Calculated properties

Within HSEsol, Al2Au2SeS3 (space group C2) (remark: doubtful) is found to have a hole eff. mass (directional harmonic avg.) of 0.809 m_e.
the Nb-Pt compound NbPt2 (space group Fd-3m) (in the NbNi2 lattice) was studied in r2SCAN, where its Voigt-Reuss-Hill Poisson ratio ν_VRH equals 0.327, its polycrystalline longitudinal sound velocity equals 7.583 km s⁻¹, its isotropic aggregate VS equals 3.845 km s⁻¹ and its Debye temperature ΘD from the average sound velocity equals 549.9 K.
Within SG4, anatase-type SnO2 (space group I41/amd) is found to have a cell volume per atom of 13.8 Å^3/atom. When SnO2 (P42/mnm) is measured, the volume is 11.92 Å³/atom (diffraction).
Within HSE06+D3, CH4N2Te (space group Pnma) is found to have a calculated direct gap Eg,dir of 3.746 eV.
C32H34N2O2S2 (space group P-1) (at p = 1.5 GPa) was studied in r2SCAN+rVV10 (remark: doubtful), where its hole eff. mass (directional harmonic avg.) equals 6.965 m_e.
Within BEEF-vdW, the hafnium antimonide Hf5Sb4 (space group I4/m) is found to have a N(E) within ~0.2 eV of EF of 0.971 states/eV per atom.
Within HSE03, A15 V3Au (space group Pm-3n) is found to have a bulk modulus of 214 GPa.
ordered SnSe0.5Te0.5 (space group Pmn21) (in the Ge2SeTe lattice) was studied in mTASK, where its N(E) within ~0.2 eV of EF equals 0.020 states/eV per atom.
ordered Al0.5Ga1.5O3 (space group R3) (+2% isotropic strain within the (0001) plane) was studied in r2SCAN, where its unit-cell edge length a equals 5.037 Å, its unit-cell parameter c equals 13.17 Å, its density ρ equals 5.719 g cm⁻³, its avg. NN distance rNN equals 1.927 Å, its minimum first-shell distance around Al equals 1.899 Å and its largest Al–ligand distance in the first coordination shell equals 1.981 Å.
the barium cobalt silicide BaCo2Si (space group P63/mmc) (-2.4% isotropic strain within the (0001) plane) was studied in LDA (remark: doubtful), where its cell volume per atom equals 18.0 Å^3/atom.
Within SevenNet-l3i5 (machine-learned potential), Mg6Ir4ZnCdSi4 (space group Cm) is found to have a formation energy of -0.47 eV/atom.
C4H12F4O2Se2Sn2 (space group P-1) (at 1 GPa) was studied in DD-r2SCANH, where its calculated direct gap Eg,dir equals 6.442 eV.
Within PBEsol, the iron cobalt carbide FeCoC (space group P2/m) (moments aligned ↑↑↓↓) is found to have a magnetization M of 0.00 μB/atom.
Co2CrGaO6 (space group R3) (+1.6% biaxial strain in the (0001) plane) was studied in vdW-DF-C09, where its calculated VBM–CBM gap equals 0.28 eV.
the bismuth oxide BiO2 (space group P42/mnm) (Imma input geometry) was studied in PBEsol, where its cell volume per atom equals 15.4 Å^3/atom. Measurements on BiO2 (P21/m) find a volume of 23.80 Å³/atom (298 K, diffraction).
Within r2SCAN, the titanium zirconium molybdenum selenide Ti2ZrMoSe8 (space group C2/m) is found to have a magnetization M of 0.18 μB/atom.